First-principles data

DFT (r2SCAN) gives Ba₂NiAs₂ (I4/mmm) (remark: doubtful) a formation energy of -0.8 eV/atom.
DFT (r2SCAN) gives Hg₂SiGe₂ (Cm) a formation energy of 0.3 eV/atom.
In the lab, Zn2TiO4 (P4322) shows a volume of 10.81 Å³/atom (diffraction). DFT (PBEsol) predicts that dizinc titanate (P4₃22) has a volume of 11 Å³/atom.
PET-OMat-S (machine-learned potential) gives MnNi₅Ga₄ (P4/mmm) a volume of 12 Å³/atom.
HSE03 predicts that Hf₄SnS₉Se (P3m1) has a calculated smallest direct gap of 2.010 eV.
DFT (PBEsol) gives VNb₂Mn₃ (I4/mmm) a volume of 13 Å³/atom.
DFT (PBEsol) gives Ca₄Sb₂S (I4/mmm) an electron effective mass of 0.29 m_e.
MS2 gives Ta₂NbW₅ (Cmmm) a density of states within about 0.4 eV of the Fermi level of 0.537 states/eV per atom.
rev-vdW-DF2 predicts that 1T-zirconium(IV) telluride (P3̄m1) (+3.6% [112̄0]/[11̄00] shear strain) has a density of states within about 0.2 eV of the Fermi level of 0.338 states/eV per atom, a mean Fermi velocity of 4.805 10⁵ m/s, an energy relative to the unstrained cell of 3.380 meV/atom and a shear stress of 1.041 GPa.
hybrid DFT (HSE06) predicts that RbGdSeS (P2/m) (lattice parameters set to CsGdSeS values) has a shear modulus (Hill average) of 20.09 GPa, a Young's modulus (Hill average) of 49.01 GPa, a largest spin moment on one atom of 7.028 μB, a Poisson's ratio (Hill average) of 0.220, a longitudinal speed of sound in a polycrystal of 3.475 km/s and a transverse speed of sound in a polycrystal of 2.083 km/s.
hybrid DFT (HSE06) predicts that Ag₂GeSTe₂ (Cmc2₁) (ε_[100] = +0.8%, uniaxial) has a calculated smallest direct gap of 0.880 eV and a median energy of the optical transitions of 3.728 eV.
DFT (r2SCAN) gives Zr₆GeSb₂ (P6̄2m) (ordered, space group P6̄2m, 42% unlike pairs) a density of states within about 0.4 eV of the Fermi level of 0.542 states/eV per atom.
SevenNet-0 (machine-learned potential) gives BaIn₂O₄ (P2₁/m) (ε_biax = -0.8% in the (100) plane) an energy relative to the unstrained cell of 1.173 meV/atom and a mean in-plane stress, positive in tension of -1.453 GPa.
DD-RSH-CAM gives K₂CdSnCl₆ (R3) a calculated band gap of 4.3 eV.
PBEsol+U+SOC predicts that Mg₃Mn₃Se₂Te₄ (P3m1) has a largest spin moment on one atom of 4.560 μB and a largest orbital moment on one atom, in size of 0.011 μB.
Experiment gives unstrained SeO2 (P42/mbc) a volume of 14.58 Å³/atom (139 K, diffraction). PET-OMat-S+D3(BJ) (machine-learned potential) gives selenious anhydride (P4₂/mbc) (ε_[100] = -2.4%, uniaxial) a volume of 15 Å³/atom.